Simulation summary

Formula & Space group & Case & Functional & Remark & Result & measured \\
\hline
TiNbSi$_4$ & Amm2, no. 38 & - & DFT-PBEsol & - & electronic density of states near the Fermi level (within about 0.2 eV) 0.414 states/eV per atom & - \\
Pb$_2$ZrTiO$_6$ (PZT 50/50) & Pmm2, no. 25 & +4.5% biaxial strain in the (001) plane & DFT (r2SCAN) & doubtful: the cells may differ in a second way, such as a distortion that only some of them made, so their differences needn't come from the stated change & m$_e$* 1.33 m_e & - \\
epsilon-Ti2N & P42/mnm & - & DFT-PBE & - & V/N 12 Å3/atom & volume = 12.37 Å³/atom (diffraction) \\
ZnGa$_2$PbO$_6$ & P$\bar{6}$m2, no. 187 & - & DFT-PBEsol & doubtful & electronic density of states near the Fermi level (within about 0.2 eV) 0.186 states/eV per atom & - \\
Cd2SSe & Pmc21 & - & Stillinger-Weber (force field) & - & V/N 26 Å3/atom & - \\
InGaPAs & Pmm2, no. 25 & +1% biaxial strain in the (100) plane & DFT-PBE & - & lattice parameter along the a axis 4.089 angstrom; unit cell dimension b 4.180 angstrom; cell parameter along the c axis 5.939 angstrom; density 4.752 g/cm³; mean nearest-neighbour distance 2.497 angstrom; shortest bond length from P to its first coordination sphere 2.441 angstrom & - \\
MgZnO$_2$ & Pmn2$_1$, no. 31 & - & DFT-PBE & - & distance from Zn to its farthest first-shell neighbor 2.018 angstrom & - \\
TiNb$_7$N$_8$ & Cmmm, no. 65 & - & revTPSS & - & electronic density of states near the Fermi level (within about 0.4 eV) 0.443 states/eV per atom & - \\
BaCl$_2$ (barium chloride) & P$\bar{6}$2m, no. 189 & - & r²SCAN+rVV10 & doubtful: it includes the strain energy of another functional's geometry & energy difference ΔE with respect to the Pnma phase 1.60 meV/atom & - \\
NaLiNb2O6 & R3 & -1.2% biaxial strain in the (0001) plane & PET-OMat-S (machine-learned potential) & - & V/N 12 Å3/atom & - \\
InAl$_5$P$_6$ & P3m1, no. 156 & on the lattice of InAl5As6 & DFT-PBEsol & - & wavenumber of the lowest-lying optical phonon at the Brillouin zone centre (negative if imaginary) 48.06 cm⁻¹; average ε$_∞$ 9.179; isotropically averaged refractive index n(λ → ∞) 3.030 & - \\
TiSn$_2$S$_3$Se$_3$ & - & two-dimensional crystal, -1% uniaxial strain along a shortest lattice vector & hybrid DFT (HSE06) & doubtful & EA 5.7 eV & - \\
AgCrMn$_3$O$_8$ & C2/m, no. 12 & - & PBE+U & - & maximum local spin moment 2.774 Bohr magnetons & - \\
TiMo & Cmmm, no. 65 & - & LAK & - & V/N 17 Å3/atom & - \\
WS$_3$ (tungsten trisulfide) & P6/mmm, no. 191 & at 1 GPa & DFT-PBEsol & - & lattice parameter along the a axis 8.987 angstrom; cell parameter along the c axis 4.620 angstrom; density 4.317 g/cm³; mean nearest-neighbour distance 2.315 angstrom; shortest bond length from S to its first coordination sphere 2.310 angstrom; distance from S to its farthest first-shell neighbor 2.320 angstrom & - \\
AlRhCo$_2$ & R$\bar{3}$m, no. 166 & - & DFT-PBEsol & - & formation energy -0.1 eV per atom & - \\
Ba$_2$SrTi$_3$O$_9$ & Cm, no. 8 & -0.5% biaxial strain in the (001) plane & DFT (r2SCAN) & doubtful & direction-averaged hole mass m$_h$ (harmonic mean) 1.202 m_e & - \\
WTiSe$_4$ & P$\bar{6}$m2, no. 187 & - & DFT (r2SCAN) & doubtful: it includes the strain energy of another functional's geometry & formation energy -0.9 eV per atom & - \\
Mg$_2$STe & P3m1, no. 156 & -1% biaxial strain in the (11-20) plane & DFT-PBE & - & V/N 29 Å3/atom & - \\
defect chalcopyrite HgIn2Te4 & I-4 & - & HSE06@PBE & - & calculated band-gap energy 1.1 eV & band gap = 0.86 eV \\
Ti$_3$Mo$_3$C$_2$P$_4$ & P$\bar{3}$m1, no. 164 & - & PET-OMAD-S (machine-learned potential) & without LO-TO splitting & highest-frequency Γ mode without LO–TO splitting 567 cm⁻¹ & - \\
Sn2SSe3 & Pm & +0.8% uniaxial strain along [001] & PBE+D3(BJ) & doubtful: the k-points may have missed a band edge, or a crossing of bands & calculated band-gap energy 0.6 eV & - \\
HgZn$_3$S$_4$ & P3m1, no. 156 & +3.38% shear strain between [1-100] and [11-20] & HSE06@PBE & - & calculated band-gap energy 1.7 eV & - \\
zinc-blende cadmium telluride & F$\bar{4}$3m, no. 216 & - & Stillinger-Weber (force field) & without LO-TO splitting & highest-frequency Γ mode without LO–TO splitting 170 cm⁻¹ & highest zone-centre phonon = 141 cm⁻¹ (Raman scattering) \\
In$_4$SbAs$_3$ & P$\bar{4}$3m, no. 215 & +1.12% shear strain between [110] and [001] & DFT-PBE & - & strain-induced change in total energy 0.285 meV/atom; shear stress 0.291 GPa & - \\
CoIn3 & P42/mnm & +1.5% biaxial strain in the (001) plane & SCAN & - & electronic density of states near the Fermi level (within about 0.4 eV) 0.404 states/eV per atom & - \\
AlInGa4N6 & Cm & - & SevenNet-l3i5 (machine-learned potential) & - & V/N 12 Å3/atom & - \\
Fe2CoPd5 & P4/mmm & +1.5% biaxial strain in the (100) plane & SCAN & - & electronic density of states near the Fermi level (within about 0.2 eV) 0.454 states/eV per atom; spin polarization near E$_F$ -47.09 %; maximum local spin moment 3.408 Bohr magnetons & - \\
Sr5Bi3 & P63/mcm & +1.5% uniaxial strain along [1-100] & DFT-PBEsol & - & lattice parameter along the a axis 9.743 angstrom; cell parameter along the c axis 7.378 angstrom; density 5.885 g/cm³; mean nearest-neighbour distance 3.361 angstrom; shortest bond length from Bi to its first coordination sphere 3.309 angstrom; distance from Bi to its farthest first-shell neighbor 4.264 angstrom & unstrained Sr5Bi3 (Mn5Si3 type, P63/mcm): a = 9.63, c = 7.67 Å, density = 5.77 g/cm³ (X-ray diffraction) \\
alpha-AlF3 & R-3c & - & DFT-PBE & - & lattice parameter along the a axis 5.063 angstrom; cell parameter along the c axis 12.62 angstrom; density 2.987 g/cm³; mean nearest-neighbour distance 1.824 angstrom & a = 4.93 Å, density = 3.1 g/cm³ (trigonal) \\
GeC (germanium carbide) & P6$_3$/mmc, no. 194 & - & optB86b-vdW & - & V/N 18 Å3/atom & - \\
Y$_2$ScAlO$_6$ & P$\bar{6}$m2, no. 187 & - & SevenNet-l3i5 (machine-learned potential) & without LO-TO splitting & highest-frequency Γ mode without LO–TO splitting 766 cm⁻¹ & - \\